Computed values

According to hybrid DFT (HSE06), tetragonal LiSr$_{4}$TaNb$_{2}$O$_{12}$ (#139) has a computed lowest direct bandgap of 4.252 eV.

At the DD-PBE0 level, trigonal lithium hafnium nitride (LiHf$_{2}$N$_{3}$) (#164) shows a computed lowest direct bandgap of 3.533 eV.

At the HSE12s level, rhombohedral CdHg$_{2}$S$_{2}$Se (#160) (-2.25% biaxial strain in the (0001) plane) shows a computed lowest direct bandgap of 0.717 eV.

According to hybrid DFT (HSE06), orthorhombic ordered Ge$_{0.25}$Si$_{0.75}$O$_{2}$ (#65) (on the lattice of SnSi3O8) has a computed lowest direct bandgap of 4.709 eV.

At the TASK level, rhombohedral calcium bismuth hafnium oxide (CaBi$_{2}$HfO$_{6}$) (#146) shows a computed lowest direct bandgap of 4.499 eV.

When InSe (P63/mmc) is measured, the band gap is 1.27 eV (300 K, optical absorption). According to HSE06+D3(BJ), beta-InSe (P63/mmc) (started as P63/mmc) has a computed lowest direct bandgap of 1.224 eV.

As measured, unstrained C6H6 (Pbca) has a band gap of 8.0 eV (upper end of the quoted range of measured gaps). According to r2SCAN+D3(BJ), C6H6 (Pbca) (+1.5% biaxial strain in the (010) plane) has a computed lowest direct bandgap of 4.707 eV.

At the DFT-PBEsol level, cubic sodium barium cobalt hydride (NaBaCoH$_{6}$) (#216) (+1.12% shear strain between [110] and [001]) shows a computed lowest direct bandgap of 1.870 eV.

At the GW (G0W0@r2SCAN) level, triclinic C$_{10}$H$_{4}$Cl$_{2}$N$_{2}$S (#2) (at 6 GPa) shows a computed lowest direct bandgap of 2.494 eV.

According to hybrid DFT (HSE06), GeSnSSe (Pmm2) has a computed lowest direct bandgap of 1.086 eV.

According to hybrid DFT (HSE06), monoclinic copper tin telluride (Cu$_{2}$SnTe$_{3}$) (#9) (remark: doubtful) has a computed lowest direct bandgap of 0.298 eV.

At the hybrid DFT (HSE06) level, rhombohedral mercury zinc telluride (HgZn$_{6}$Te$_{7}$) (#160) shows a computed lowest direct bandgap of 1.369 eV.

At the HSE06+D3 level, triclinic C$_{2}$H$_{7}$N$_{3}$O$_{2}$ (#2) (at 1 GPa) shows a computed lowest direct bandgap of 5.156 eV.

According to DFT (r2SCAN), gamma-Ba$_{4}$Ta$_{2}$O$_{9}$ (#176) (+2.4% uniaxial strain along [1-100]) has a computed lowest direct bandgap of 4.542 eV.

According to hybrid DFT (HSE06), orthorhombic KAlSTe (#24) has a computed lowest direct bandgap of 3.857 eV.

According to DD-PBE0, C6H6N2OS2 (P21) (at 2 GPa) has a computed lowest direct bandgap of 3.430 eV.

According to HSEsol, monoclinic C$_{5}$Cl$_{3}$MnO$_{5}$Sn (#14) has a computed lowest direct bandgap of 4.645 eV.

At the DFT (r2SCAN) level, tetragonal ordered Ba$_{0.8}$Sr$_{0.2}$O (#87) shows a computed lowest direct bandgap of 2.531 eV.

Measurements on MgSe (F-43m) find a band gap of 4.0 eV (zincblende). According to hybrid DFT (HSE06), zincblende MgSe has a computed lowest direct bandgap of 3.604 eV and an orientationally averaged effective hole mass (harmonic average) of 0.533 m_0.

According to hybrid DFT (HSE06), rhombohedral lithium vanadium selenide (LiVSe$_{2}$) (#160) has a computed lowest direct bandgap of 0.877 eV.

At the HSE06+D3 level, C4H6O2 (P21/c) shows a computed lowest direct bandgap of 4.858 eV.

When unstrained Kr (solid, Fm-3m) is measured, the band gap is 11.6 eV (single crystal). According to DD-RSH-CAM, cubic Kr (#225) (+3% biaxial strain in the (111) plane) has a computed lowest direct bandgap of 12.59 eV.

According to vdW-DF2, CSe2 (Pbcn) has a computed lowest direct bandgap of 2.138 eV.

According to DFT (r2SCAN), cubic Li-V-Pt-Hg compound LiVPtHg (#216) has a computed lowest direct bandgap of 0.601 eV.

At the hybrid DFT (HSE06) level, monoclinic Sr$_{2}$Ge$_{3}$Se$_{8}$ (#12) (at 1 GPa) shows a computed lowest direct bandgap of 0.574 eV.

According to ωB97X, monoclinic sodium bismuth zirconium oxide (NaBiZr$_{2}$O$_{6}$) (#12) has a computed lowest direct bandgap of 8.860 eV.

At the HSEsol level, K3SeO4F (P-43m) shows a computed lowest direct bandgap of 6.131 eV.

At the SG4 level, hexagonal magnesium zinc selenide (MgZn$_{5}$Se$_{6}$) (#189) (remark: doubtful: the gap is so narrow that the bands may be crossed or inverted) shows a computed lowest direct bandgap of 0.069 eV.

According to DD-r2SCANH, LiTiIrSn (F-43m) has a computed lowest direct bandgap of 2.016 eV.

Experiment gives unstrained HfO2 (monoclinic, P21/c) a smallest direct gap of 5.61 eV (powder, 300 K, diffuse reflectance). According to DFT (LDA), tetragonal hafnium oxide (HfO$_{2}$) (#137) (+4.5% shear strain between [001] and [110]) has a computed lowest direct bandgap of 4.588 eV.

According to r2SCAN+rVV10, Sn2STe (Amm2) has a computed lowest direct bandgap of 0.562 eV.

According to DFT (r2SCAN), cubic ordered Mg$_{0.25}$Zn$_{0.75}$Se (#215) (on the lattice of MgZn3Po4) has a computed lowest direct bandgap of 0.899 eV.